compound	symmetry	case	theory	remark	calculated E_gap [eV]	lab value
trigonal Y₂H₂FBr₃	P3m1	-	MN12-SX	-	4.76	-
orthorhombic HfTi₂Ni₄Sb₄	Ama2	-	HSE06	-	0.78	-
orthorhombic Ag₂PbS₃	Cmc2₁	-	GGA-PBEsol	doubtful: the gap is so narrow that the bands may be crossed or inverted	0.05	-
monoclinic perfluoropentacene	P2₁/c	ε_biax = -2% in the (010) plane	LDA	-	0.66	C22F14 (P21/c): optical gap 1.78 eV (film, spectroscopic ellipsometry)
orthorhombic NbWAl₂Rh₂	Imm2	same cell size and shape as NbWRu₂Rh₂	HSE06	-	0.00	-
tetragonal Rb₃MnO₄	I4̄2m	-	HSE06	-	3.70	-
MgMnF6	P312	-	DD-RSH-CAM	-	8.41	-
orthorhombic Ag₅PO₄F₂	Amm2	under uniaxial strain of +1.5% in the [100] direction	r²SCAN	-	0.38	-
orthorhombic Cu₂HgSnSe₂S₂	Fmm2	-	mBJ	-	0.22	-
hexagonal indium bismuthide	P6̄m2	-	HSE06	doubtful: it relaxed to a cell whose proportions differ from the given one's by over 8%	0.00	-
monoclinic Pb₃Ge₅Se₂Te₆	Cm	uniaxial strain ∥ [100]: +1%, transverse dimensions constant	HSE06	-	0.74	-
Fe3Co2PdNi6	Pm	-	SCAN	-	0.00	-
tetragonal Co₃Rh₅	P4/mmm	same cell size and shape as Co₃Pt₅	GGA-PBEsol	-	0.00	-
triclinic CaGe₂O₅	-	biaxially strained by -2.25% in the (001) plane, cell otherwise fixed	HSE06	-	5.04	-
Mg3Zn3Se4Te2	P3m1	-	GGA-PBEsol	-	0.66	-
tetragonal C₄H₁₂Br₂CuN₂₀	P4nc	same cell size and shape as C₄H₁₂Cl₂CuN₂₀	PBEsol+DMFT	-	2.19	-
tetragonal Sr₂Cd₃ZnGa₄	P4̄m2	-	HSE06	-	0.00	-
monoclinic ScInGaAlAs₄	Pm	external pressure of 1 GPa	AM05	-	0.76	-
tetragonal MgNiO₂	P4/mmm	-	LAK	-	1.14	-
Li3ClI2	Imm2	-	DD-r²SCANH	-	6.62	-
tetradymite-type Sb₂SeTe₂	R3̄m	strained +1.8% in shear between [11̄00] and [0001]	HSE06+D3	-	0.27	unstrained Sb2SeTe2 (R-3m): band gap 0.34 eV (296 K, optical transmission)
orthorhombic W₄ReMo₃Sn₄	Amm2	-	LDA	-	0.00	-
orthorhombic TaNiB	Cmcm	external pressure of 8 GPa	GGA-PBEsol	-	0.00	-
triclinic CdGaAlSe₂TeS	P1	same cell size and shape as MgGaAlSe₂TeS	HSE06	-	2.44	-